crystal  symmetry  case  method  computed band-gap energy [eV]  measured
lonsdaleite Si  -  -  SCAN  0.66  band gap 1.2 eV (4-layer polytype, optical transmission)
ordered HgSe₀.₅Te₀.₅  No. 115  -  r2SCAN+D3(BJ)  0.00  -
Na3As-type Li₃P  -  -1% biaxial strain in the (11-20) plane  PBE  0.63  -
rock-salt BaTe  -  -  GW (G₀W₀@PBEsol)  2.43  -
BaSe  Fm-3m  on the lattice of BaS  B3PW91  3.07  unstrained BaSe (NaCl structure, Fm-3m): band gap 3.42 eV (2 K, indirect, X-Gamma)
wurtzite AlN  -  +0.5% biaxial strain in the (10-10) plane  HSE06+D3(BJ)  5.50  unstrained AlN (wurtzite, P63mc): band gap 6.1 eV (0 K)
C1 N2 Pb1  No. 166  on the lattice of CaCN2  LDA  0.46  -
SnGeSSe  R3m  -1.5% biaxial strain in the (0001) plane  optB88-vdW  0.36  -
B1 N1  No. 216  +1.2% uniaxial strain along [110]  LDA  4.25  unstrained B1 N1 (cubic, F-43m): band gap 6.0 eV (uncertainty 0.5 eV, X-ray emission spectra)
rock-salt ZnO  No. 225  -  HSE06  2.71  ZnO (phase not stated): band gap 3.4 eV (Zn-excess phosphor)
zinc-blende ZnSe  -  +3% biaxial strain in the (110) plane, other dimensions held  HSE03  1.94  unstrained ZnSe (F-43m): band gap 2.7 eV (bulk)
halite (NaCl)  -  -  GW (G₀W₀@PBE)  8.09  band gap 8.7 eV (single crystal, direct)